Computed values

[BLYP] lanthanum hafnate pyrochlore (remark: the highest of several): Γ-point LO phonon wavenumber = 608 cm-1
[r²SCAN] monoclinic double perovskite NbYbSr₂O₆ (remark: in its own antiferromagnetic order): net magnetization = 0.00 Bohr magnetons per atom
[HSE] Sn₃CdCs₂Se₈ (No. 19), structure from r2SCAN with the rVV10 vdW correction: calculated band gap = 2.00 eV [expt.: band gap = 2.16 eV (orthorhombic)]
[r²SCAN] Ir₂Gd (No. 227): lattice parameter a = 7.580 Å [expt.: a = 7.55 Å (diffraction)]